Calculated properties

Q: What does LAK give for AlGa3N2Sb2 (P3m1)?
A: The near-Fermi-level density of states (DOS, window half-width ≈ 0.2 eV) is 0.187 states/eV per atom.

Q: What does rMS-RPBEl give for Fr$_3$HBrCl (C2/m)?
A: The electron band mass is 0.48 m_e.

Task: estimate the GGA-PBEsol result for RbK3N4F2 (Cm) (at 10 gigapascals).
Answer: volume 15 Å³ per atom

Q: What does r²SCAN give for Al$_4$NP$_2$As (Pmm2) (+1% uniaxial strain along [001]) (remark: doubtful)?
A: The average high-frequency dielectric constant is 7.668 and the polarization-averaged long-wavelength refractive index is 2.769.

Q: What does HSE give for BaSc$_2$La (P4/mmm) (remark: doubtful: it includes the strain energy of another functional's geometry)?
A: The formation energy from the elements is 0.3 eV/atom.

Q: What does GGA-PBEsol give for ordered Ti$_{0.75}$Zr$_{0.25}$Ru (Pmmm) (on the lattice of Ti3NbRu4)?
A: The near-Fermi-level density of states (DOS, window half-width ≈ 0.2 eV) is 0.278 states/eV per atom.

Q: What does GGA-PBEsol give for Ru$_2$AlCu (R$\bar{3}$m) (on the lattice of Ru2NiCu) (remark: doubtful)?
A: The near-Fermi-level density of states (DOS, window half-width ≈ 0.2 eV) is 0.874 states/eV per atom.

As measured, CF4 (C2/c) at ambient pressure has a volume of 13.28 Å³/atom (diffraction).
Task: estimate the PET-OMAD-S+D3(BJ) (machine-learned potential) result for alpha-carbon tetrafluoride (at 1 GPa).
Answer: volume 12 Å³ per atom

Task: estimate the r²SCAN result for ZrV2C2 (R-3m) (on the lattice of TaV2C2).
Answer: near-Fermi-level density of states (DOS, window half-width ≈ 0.2 eV) 0.387 states/eV per atom

Task: estimate the r²SCAN result for Cd2Zn2STe3 (P3m1).
Answer: formation energy from the elements -0.5 eV/atom

Q: What does PET-MAD-S 1.6 (machine-learned potential) give for MgZnSSe (P4/mmm)?
A: The formation energy from the elements is -1.1 eV/atom.

Q: What does GFN1-xTB (tight binding) give for W3S5Se (P3m1) (remark: doubtful: it relaxed to a cell whose proportions differ from the given one's by over 8%)?
A: The harmonic average of the effective mass of holes over crystal directions is 0.715 m_e, the isotropic shear modulus μ (Hill approximation) is 39.84 GPa, the E$_{VRH}$ is 98.28 GPa, the single-crystal elastic constant C11 is 205.1 GPa and the single-crystal elastic constant C12 is 36.50 GPa.

Task: estimate the r²SCAN result for Sc2Hf2O7 (C2/m).
Answer: formation energy from the elements -3.7 eV/atom

Q: What does HSEsol give for MnCd$_3$O$_4$ (Pmmm) (on the lattice of MgCd3O4)?
A: The magnetic moment per atom is 0.6 μB/atom.

Task: estimate the OFR2 result for AlGeSi$_6$ (R3) (on the lattice of SnGeSi6).
Answer: near-Fermi-level density of states (DOS, window half-width ≈ 0.2 eV) 0.264 states/eV per atom

Q: What does DFT-LDA give for Bi$_3$AsS$_3$Te$_3$ (Pm) (remark: doubtful: it includes the strain energy of another functional's geometry)?
A: The formation energy from the elements is -0.2 eV/atom.

Task: estimate the r²SCAN result for Ag$_2$HfCl$_6$ (R$\bar{3}$).
Answer: electron band mass 1.37 m_e

Task: estimate the PET-OMAD-S (machine-learned potential) result for K2YBiS4 (P2/m) (+0.75% uniaxial strain along [100]) (remark: without LO-TO splitting).
Answer: highest-frequency Γ mode without LO–TO splitting 258 cm-1

Task: estimate the GGA-PBEsol result for KAg2BiCl6 (R-3).
Answer: electron band mass 0.86 m_e

Task: estimate the mBEEF result for ordered In$_{0.8}$Al$_{0.2}$Sb (Imm2).
Answer: calculated minimum direct band gap 0.166 eV

Q: What does DFT-LDA give for Ge$_3$P$_4$ (P$\bar{4}$3m)?
A: The volume is 19 Å³ per atom.

Q: What does r2SCAN0 give for GaAl7As8 (P3m1)?
A: The calculated minimum direct band gap is 2.993 eV.

Q: What does HSE give for VWCN (Pmn21) (on the lattice of NbWCN)?
A: The near-Fermi-level density of states (DOS, window half-width ≈ 0.2 eV) is 0.076 states/eV per atom.

Q: What does N12 give for Cu$_3$ScS$_4$ (Cmmm)?
A: The formation energy from the elements is -0.5 eV/atom.

Q: What does MACE-MPA-0 (machine-learned potential) give for LuHf3Pd4 (Cm)?
A: The max. Γ phonon freq. (computed cell) is 158.2 cm-1 and the formation energy referenced to the Cmcm phases of LuPd and HfPd is 28.13 meV/atom.

Task: estimate the DFT-LDA result for Hf$_2$NiAu (P4mm) (remark: doubtful: it includes the strain energy of another functional's geometry).
Answer: formation energy from the elements -0.4 eV/atom

Task: estimate the GGA-PBEsol result for CdCN$_2$ (cadmium cyanamide) (R$\bar{3}$m) (+1% biaxial strain in the (0001) plane).
Answer: lowest Γ-point phonon frequency excluding acoustic modes (imaginary reported as negative) 183.9 cm-1, average high-frequency dielectric constant 4.604, polarization-averaged long-wavelength refractive index 2.146 and birefringence (n$_e$ − n$_o$) 0.730

Task: estimate the PET-OMat-S (machine-learned potential) result for Sc2LaNi (P4mm).
Answer: lowest Γ-point phonon frequency excluding acoustic modes (imaginary reported as negative) 65.73 cm-1

Task: estimate the vdW-DF3-opt2 result for InYAl$_4$ (P$\bar{3}$m1).
Answer: near-Fermi-level density of states (DOS, window half-width ≈ 0.4 eV) 0.505 states/eV per atom

Q: What does PET-OMAD-S (machine-learned potential) give for orthorhombic zinc silicon nitride (+1.8% shear strain between [001] and [100])?
A: The E(ε) − E(0) is 0.895 meV/atom and the shear stress component is 1.562 GPa.

Q: What does r²SCAN give for Ag$_2$ZnSiS$_2$Te$_2$ (Fmm2)?
A: The length of lattice vector a is 7.855 Å, the unit-cell parameter b is 8.345 Å, the lattice constant c is 12.30 Å, the theoretical density is 5.178 g/cm3, the average nearest-neighbor distance is 2.385 Å and the Te–neighbour distance averaged over the 4 closest atoms is 2.682 Å.

Q: What does HSE give for NaKSeO$_4$ (I$\bar{4}$)?
A: The calculated VBM–CBM gap is 5.8 eV.